DFT results

| crystal | space group | case | theory | remark | mean atomic volume [A^3/atom] | experimental value |
|---|---|---|---|---|---|---|
| InKCl4 | I4_1/a | - | PET-MAD-S 1.6 (machine-learned potential) | - | 30.2 | - |
| selenium (Se) | Cmcm | - | r2SCAN+D3(BJ) | - | 29.2 | Se (P21/c): volume = 30.28 Å³/atom (diffraction) |
| Ni7Ag | P4/mmm | - | DFT-r2SCAN | - | 11.4 | - |
| Pb2HfTiO6 | Imm2 | - | HISS+SOC | - | 13.9 | - |
| BiLu2SbO8 | C2 | - | DFT-PBEsol | - | 12.3 | - |
| Hf2ZrTi3N6 | C2/m | - | DFT-PBEsol | doubtful: it relaxed to a cell whose proportions differ from the given one's by over 8% | 10.5 | - |
| I-copper tungsten sulfide | - | - | DFT (LDA) | - | 19.4 | - |
| cubic niobium(IV) carbide | - | +2.25% uniaxial strain along [111] | DFT-PBEsol | - | 11.1 | unstrained NbC (Fm-3m): volume = 11.16 Å³/atom (diffraction) |
| RhPtScMg | F-43m | - | DFT-HSE06 | - | 15.9 | - |
| BeCN2 | I-4m2 | +4.5% biaxial strain in the (001) plane | optB86b-vdW | - | 10.2 | - |
| ZnBeSe2 | R3m | - | MACE-MPA-0 (machine-learned potential) | - | 20.6 | - |
| CaAgCsTe2 | I-4m2 | - | DFT-PBEsol | - | 35.3 | - |
| InRh3Mg2 | Cmmm | - | MS0 | - | 15.2 | - |
| Ga2InCu3Te6 | Cm | - | BEEF-vdW | - | 30.2 | - |
| NiAs-type SnAu | - | - | DFT-PBEsol | - | 22.5 | volume = 22.35 Å³/atom (diffraction) |
| Cs3KPt2H4 | P-4m2 | - | r2SCAN+D3(BJ)-ATM | - | 28.2 | - |
| LuCuCd | P63/mmc | - | optB88-vdW | - | 20.0 | - |
| Heusler MnCo2Sb | Fm-3m | at 3 GPa | DFT-r2SCAN | - | 13.1 | - |
| GeSi5C2 | Pmm2 | +1.2% uniaxial strain along [100] | mBEEF | - | 14.8 | - |
| Sn2Se3S | C2 | - | DFT-r2SCAN | - | 31.7 | - |
| InBNP | Pmc2_1 | - | PET-OMAD-S (machine-learned potential) | - | 13.6 | - |
| PtCsO6I | P312 | - | DFT-r2SCAN | - | 17.8 | - |
| silicon disulfide (SiS2) | Pna2_1 | -0.75% biaxial strain in the (001) plane | DFT-HSE06 | - | 22.1 | unstrained SiS2 (I-42d): volume = 21.34 Å³/atom (diffraction) |
| InB4P3As2 | Imm2 | - | DFT-PBEsol | - | 14.6 | - |